First-principles data

| Crystal | Symmetry | Case | Theory | Volume [Å^3/atom] | lab value |
|---|---|---|---|---|---|
| manganese orthotitanate (Mn$_{2}$TiO$_{4}$) | Imma | - | r2SCAN+U | 11.7 | Mn2TiO4 (Fd-3m): volume 11.67 Å³/atom (diffraction) |
| Cu2Si2S5 | C2 | - | HSEsol | 18.4 | - |
| CaBeF4 | I41/a | - | PBE | 11.3 | - |
| Bi$_{2}$K$_{2}$Th | R$\bar{3}$m | - | r2SCAN+rVV10 | 40.1 | - |
| Li4Mg3B2 | P-6m2 | no spin | r2SCAN | 17.1 | - |
| MoPoCl2 | C2/m | - | r2SCAN+U+rVV10 | 27.2 | - |
| F$_{4}$GdK | P4/mmm | - | r2SCAN | 15.7 | - |
| Mg3CdS4 | R-3m | - | HSEsol | 17.9 | - |
| BaGa(BO3)F2 | P63/m | - | r2SCAN | 12.4 | volume 12.54 Å³/atom (diffraction) |
| Co$_{2}$N$_{4}$Sr$_{3}$ | I4/mmm | - | r2SCAN | 17.5 | - |
| Al$_{2}$Pt$_{7}$Y$_{3}$ | R$\bar{3}$m | - | PBE | 18.4 | - |
| BaKNa$_{4}$Sb$_{3}$ | P4/mmm | - | r2SCAN+rVV10 | 30.6 | - |
| Cr$_{4}$F$_{11}$ | C2/c | - | r2SCAN+U | 13.5 | - |
| TlNiCl3 | Pm-3m | - | r2SCAN+rVV10 | 21.8 | - |
| As$_{2}$Pd$_{4}$Rb | R$\bar{3}$m | - | r2SCAN | 21.6 | - |
| BeTh$_{2}$ | I4/mcm | - | r2SCAN | 24.9 | - |
| CrFe | P4/mmm | - | PBE | 11.1 | - |
| Cd$_{3}$Nb | Pm$\bar{3}$m | - | r2SCAN | 19.5 | volume 18.72 Å³/atom (diffraction) |
| AuI | P42/ncm | - | r2SCAN+D3 | 32.3 | volume 32.48 Å³/atom (diffraction) |
| B$_{2}$Ga$_{2}$Li$_{2}$O$_{7}$ | P2$_{1}$/m | - | HSE06 | 11.7 | - |
| KMoO$_{2}$ | R$\bar{3}$m | - | r2SCAN+U | 13.8 | - |
| yttrium fluoroselenide (YSeF) | P6$_{3}$/mmc | - | r2SCAN | 24.7 | YSeF (Pnma): volume 21.28 Å³/atom (diffraction) |
| ZrSnS4 | P-3m1 | - | r2SCAN+rVV10 | 22.9 | - |
| SbSe$_{2}$Tl | Amm2 | - | r2SCAN+rVV10 | 28.2 | SbSe2Tl (Cmmm): volume 28.21 Å³/atom (diffraction) |